Cd2Os2O7 (Fd-3m): calculated and measured properties

Lattice constant a. Calculations give 10.16 Å with GGA-PBEsol. In the lab it is 10.16 Å (pyrochlore, single crystal, 180 K, single-crystal X-ray diffraction), 10.16 Å (pyrochlore) and 10.165 Å (pyrochlore, single crystal, 295 K, single-crystal X-ray diffraction).

Direct gap. Calculations give 1.66 eV with HSE and 0.49 eV with r²SCAN. Measurements give 0.16 eV (smallest direct gap, pyrochlore, 0 K, optical conductivity) and 0.15 eV (smallest direct gap, cubic pyrochlore, single crystal, optical conductivity).

Bulk modulus. Calculations give 188 GPa with r²SCAN. Measurements give 190.4 GPa (pyrochlore, single crystal, 4 K, high-pressure single-crystal X-ray diffraction).